First-principles data

r2SCAN+D3(BJ) run on Ta₂Nb₃VC₃ (No. 156) finished: electronic DOS in a window of about ±0.2 eV centered on the Fermi energy = 0.300 states/eV per atom
rSCAN run on PtSiO₃ (No. 12) finished: average electron effective mass = 1.17 mₑ
DFT-PBEsol run on TiIrRhPt (Pmmm) finished: electronic DOS in a window of about ±0.2 eV centered on the Fermi energy = 0.482 states/eV per atom, mean carrier speed at the Fermi energy = 5.369 10⁵ m/s, Voigt–Reuss–Hill shear modulus = 174.2 GPa, isotropic Young's modulus in the Voigt–Reuss–Hill (VRH) scheme = 435.0 GPa, Poisson's ratio (Voigt–Reuss–Hill average) = 0.248, speed of sound (longitudinal, polycrystalline) = 5.738 km s⁻¹
DFT-PBEsol run on KRb3Li2Bi2 (Pm) (remark: doubtful) finished: hole conductivity effective mass (directional harmonic mean) = 2.360 mₑ
r2SCAN+D3(BJ) run on Na₂HOCl (No. 11) finished: cell volume per atom = 14.6 Å^3/atom
DFT-r2SCAN run on Au₂Cu₂TiS₄ (No. 121) finished: average electron effective mass = 0.64 mₑ
MACE-MPA-0 (machine-learned potential) run on MgLu3O (Pm-3m) finished: lowest optical-branch frequency at the BZ center (negative for an imaginary mode) = 80.86 cm⁻¹
DFT (LDA) run on ordered In₀.₅Al₀.₂₅Ga₀.₂₅S (No. 121) finished: cell volume per atom = 21.5 Å^3/atom
r2SCAN+rVV10 run on Pd3Zn (Pm-3m), +1.5% biaxial strain in the (001) plane finished: electronic DOS in a window of about ±0.2 eV centered on the Fermi energy = 0.992 states/eV per atom, mean carrier speed at the Fermi energy = 3.651 10⁵ m/s
WC run on In₂Te₃ (No. 109) finished: E_form = -0.22 eV per atom [expt.: In2Te3 (ZnS type, F-43m): formation enthalpy = -199 kJ/mol (298 K)]
DFT-r2SCAN run on delafossite CuAlO₂ (No. 166), -3% biaxial strain in the (11-20) plane finished: cell volume per atom = 9.5 Å^3/atom [expt.: unstrained CuAlO2 (R-3m): volume = 10.04 Å³/atom (diffraction)]
PBEsol+U run on Pb2FeNbO6 (P4/mmm) finished: magnetization M = 0.50 μ_B/atom
PET-OMAD-S (machine-learned potential) run on AlB2-type HfB₂, -1% uniaxial strain along [1-100] (remark: without LO-TO splitting) finished: maximum zone-center phonon frequency (no LO-TO splitting) = 790 cm⁻¹
DFT (LDA) run on Co₂AlSi₂ (No. 164), +3% biaxial strain in the (0001) plane finished: cell volume per atom = 12.4 Å^3/atom
MGGAC run on ordered In₀.₇₅Ga₀.₂₅Se₀.₅S₀.₅ (No. 160), -1% biaxial strain in the (0001) plane finished: calculated band gap = 1.93 eV
MACE-MPA-0 (machine-learned potential) run on CsPbInCl₆ (No. 149) finished: Voigt–Reuss–Hill shear modulus = 3.89 GPa, isotropic Young's modulus in the Voigt–Reuss–Hill (VRH) scheme = 10.27 GPa, c11 = 20.56 GPa, c12 = 12.77 GPa, c13 = 5.42 GPa, c33 = 9.04 GPa